crystal, space group, case, lab value, method, remark, highest zone-center phonon [cm-1]
AuPS2, Pm, -, -, r²SCAN+D4, without LO-TO splitting, 594
ordered W0.5Mo0.5O2, R3m, -, -, vdW-DF-C09, without LO-TO splitting, 734
Cr6O, P-31m, -, -, DFT (r2SCAN), without LO-TO splitting, 592
Mn4Al3Si, P4/mmm, -, -, MACE-MPA-0 (machine-learned potential), doubtful: it relaxed to a cell whose proportions differ from the given one's by over 8%; without LO-TO splitting, 284
TiCuGe, P4/nmm, -, -, DFT-PBEsol, without LO-TO splitting, 290
CsInRuH6, P312, -, -, DFT (LDA), without LO-TO splitting, 1985
BeCd4Se3Te2, Imm2, under 2 GPa pressure, -, hybrid DFT (HSE06), without LO-TO splitting, 458
Ag2HgGeSe4, I-42m, -, -, PET-OMAD-S (machine-learned potential), without LO-TO splitting, 256
NaSc2BiO6, R3, -, -, r²SCAN+D3(BJ)-ATM, without LO-TO splitting, 662
FeIr2Cd3, P4/mmm, -, -, HISS, not the ground state; without LO-TO splitting, 208
Mg4AuCu, I422, -, -, DFT (r2SCAN), without LO-TO splitting, 267
CdCN2, R-3m, -1% biaxial strain in the (0001) plane, -, r²SCAN+D3(BJ)-ATM, without LO-TO splitting, 2059
wolframite-type GaTaO4, P2/c, -1.2% biaxial strain in the (001) plane, -, DFT (r2SCAN), without LO-TO splitting, 858
LiN3, R-3m, -, LiN3 (C2/m): highest zone-centre phonon 2092 cm⁻¹ (infrared-active asymmetric azide stretch), PET-OMAD-S (machine-learned potential), without LO-TO splitting, 2238
pyrite-type MgSe2, -, -, -, DFT (LDA), without LO-TO splitting, 268
NiAu3Al8, Pm-3m, -, -, EAM (force field), without LO-TO splitting, 260